When unstrained GaAs (sphalerite, F-43m) is measured, the band gap is 1.43 eV (at Γ). According to HISS, wurtzite GaAs (space group P63mc) (+2.25% [0001]/[11-20] shear strain) has a calculated bandgap energy of 1.75 eV.
According to HSE12s, GaB4P4Sb (space group Imm2) (remark: doubtful) has a calculated bandgap energy of 0.31 eV.
According to HSE, TiWPtAl3 (space group Amm2) has an average volume per atom of 15.0 Å³/atom.
At the HSE level, CsScGeBr6 (space group P312) (external pressure of 4 GPa) shows a calculated bandgap energy of 3.22 eV.
According to r²SCAN+D3(BJ), HfSe5 (space group Cmcm) has a maximum phonon frequency at Γ (simulation cell) of 299.4 cm-1.
According to GGA-PBEsol, Cs2SCl4Br2 (space group I4/mmm) has an electron effective mass m* of 0.52 m_e.
According to TM, ZrTiSi4 (space group Amm2) has an electronic density of states near the Fermi level (within about 0.2 eV) of 0.226 states/eV per atom.
In experiments on NbAs2 (monoclinic, C2/m), the density is 7.41 g/cm³. According to GGA-PBEsol, NbAs2 (space group P6422) has a mass density of 8.194 g/cm3, an average nearest-neighbor distance ⟨dNN⟩ of 2.771 Å, a length of lattice vector a of 4.872 Å, a c lattice constant of 7.178 Å and a mean distance between the niobium site and the 10 closest atoms of 2.800 Å.
At the optB88-vdW level, Ga2BiSb (space group P-4m2) (remark: doubtful: the pseudopotential, basis or grid may have caused an error) shows a maximum phonon frequency at Γ (simulation cell) of 196.2 cm-1.
At the GGA-PBEsol level, PbMgSSe (space group P-4m2) (cell parameters taken from CdMgSSe) (remark: without LO-TO splitting) shows an ω_max(Γ) of 444 cm-1.
According to r²SCAN+rVV10, Ag2WS4 (space group I-42m) has an average volume per atom of 24.0 Å³/atom.
According to MACE-MPA-0 (machine-learned potential), InGa3Al2Sb6 (space group Cm) has a bulk elastic modulus of 48 GPa.
According to LDA, KMgBi (space group P4/nmm) (external pressure of 4 GPa) has an average volume per atom of 28.0 Å³/atom.
In experiments on RhGa (Pm-3m), the volume is 13.55 Å³/atom (diffraction). According to optB86b-vdW, B2 RhGa has an average volume per atom of 13.7 Å³/atom.
At the OFR2 level, Na2AuCoO4 (space group Cm) shows a largest single-site spin moment (m_max) of 1.560 μB.
At the LDA level, Mg6SO3Se2 (space group P1) shows an average volume per atom of 17.1 Å³/atom.
At the HSE level, Ti4C2PSe (space group P-6m2) (remark: doubtful: it includes the strain energy of another functional's geometry) shows an E_f of -1.19 eV atom⁻¹.
At the HSEsol level, Cr2Mn3Al (space group P4/mmm) ((001) biaxial strain, ε = +1.5%) (remark: without LO-TO splitting) shows an ω_max(Γ) of 445 cm-1.
At the rVV10 level, UNI (space group P4/nmm) (remark: doubtful) shows an electronic density of states near the Fermi level (within about 0.2 eV) of 1.198 states/eV per atom, a spin polarization around the Fermi energy of 100 % and a largest single-site spin moment (m_max) of 1.594 μB.
According to rSCAN, TaCo2P2 (space group P-3m1) has a calculated bandgap energy of 0.00 eV.
According to r²SCAN, AgCu (space group Pm-3m) has an average volume per atom of 14.4 Å³/atom.
At the PET-OMat-S (machine-learned potential) level, In4GaP4Bi (space group Imm2) shows a frequency of the lowest Γ-point optical mode (negative values denote imaginary frequencies) of 29.99 cm-1.
Experimentally, unstrained SiO2 (quartz, P3121) has a refractive index of 1.553 (at 589.3 nm, 293 K). At the r²SCAN level, SiO2 (space group P6322) (+1.12% [11-20]/[1-100] shear strain) shows a n_avg (long-wavelength limit, mean over directions) of 1.445.
At the PET-OMAD-S+D3(BJ) (machine-learned potential) level, Sc2InAlN4 (space group C2/m) shows a bulk elastic modulus of 207 GPa.
At the MACE-MPA-0 (machine-learned potential) level, TiRu3 (space group P63/mmc) shows an E_f of -0.23 eV atom⁻¹.
At the r²SCAN level, ZnTeO4 (space group P2/c) (under biaxial strain of +3.6% in the (010) plane, other dimensions fixed) (remark: without LO-TO splitting) shows an ω_max(Γ) of 722 cm-1.
According to GGA-PBEsol, LaBiO2I2 (space group P4mm) has an average volume per atom of 25.2 Å³/atom.
According to r²SCAN, CdAlPSe (space group R3m) (cell parameters taken from ZnAlPSe) (remark: without LO-TO splitting) has an ω_max(Γ) of 469 cm-1.
At the GGA-PBEsol level, CaPbF6 (space group Fm-3m) (external pressure of 4 GPa) (remark: without LO-TO splitting) shows an ω_max(Γ) of 615 cm-1.
At the HSE level, Hf2ZrTiSi2 (space group Fmm2) shows an electronic density of states near the Fermi level (within about 0.2 eV) of 0.288 states/eV per atom.
According to GGA-PBEsol, SrCaBiI (space group R3m) has an E_f of -1.28 eV atom⁻¹.
At the r²SCAN+D3(BJ) level, Zr3MoPt2Si3 (space group Amm2) shows a calculated bandgap energy of 0.00 eV.